Computed values

## Cs2CuAsF6 (space group P4/mmm)
DFT (PBEsol) results
remark: doubtful
C44: 18.04 GPa
isotropic Poisson ratio (VRH): 0.302
longitudinal wave velocity of the polycrystalline aggregate: 3.536 km/s
S-wave velocity of the polycrystalline material: 1.883 km/s
θD from elastic constants: 241.0 K

## Sr2AlNbO6 (space group P4/mmm)
PET-OMat-S (machine-learned potential) results
C44: 105.2 GPa
isotropic Poisson ratio (VRH): 0.235
longitudinal wave velocity of the polycrystalline aggregate: 7.632 km/s
S-wave velocity of the polycrystalline material: 4.492 km/s
θD from elastic constants: 639.3 K

## delafossite silver indium oxide
PET-MAD-S 1.6 (machine-learned potential) results
C44: 7.36 GPa
isotropic Poisson ratio (VRH): 0.391

## Cd2HgTe3 (space group I-4m2, tetragonal)
PET-OMat-S+D3(BJ) (machine-learned potential) results
C44: 15.68 GPa
isotropic Poisson ratio (VRH): 0.378
longitudinal wave velocity of the polycrystalline aggregate: 2.829 km/s
S-wave velocity of the polycrystalline material: 1.251 km/s
θD from elastic constants: 128.7 K

## CdZnSi2O6 (space group R3, rhombohedral)
MACE-MPA-0 (machine-learned potential) results
C44: 26.70 GPa
isotropic Poisson ratio (VRH): 0.278
longitudinal wave velocity of the polycrystalline aggregate: 5.906 km/s
S-wave velocity of the polycrystalline material: 3.276 km/s
θD from elastic constants: 492.7 K

## trigonal trimagnesium dibismuthide
DFT (PBEsol) results
C44: 14.48 GPa
isotropic Poisson ratio (VRH): 0.325
longitudinal wave velocity of the polycrystalline aggregate: 3.224 km/s
S-wave velocity of the polycrystalline material: 1.641 km/s
θD from elastic constants: 181.2 K
experiment: longitudinal speed of sound = 3.12 km/s (polycrystal, resonant ultrasound spectroscopy), transverse speed of sound = 1.52 km/s, Debye temperature = 175 K (single crystal, calorimetric, T^3 term of low-temperature heat capacity)

## Sc6BiSb (space group P-6m2)
SevenNet-l3i5 (machine-learned potential) results
C44: 23.10 GPa

## HfMoCN (space group P3m1, trigonal)
MACE-MPA-0 (machine-learned potential) results
C44: 85.57 GPa
isotropic Poisson ratio (VRH): 0.304
longitudinal wave velocity of the polycrystalline aggregate: 6.052 km/s
S-wave velocity of the polycrystalline material: 3.211 km/s
θD from elastic constants: 473.8 K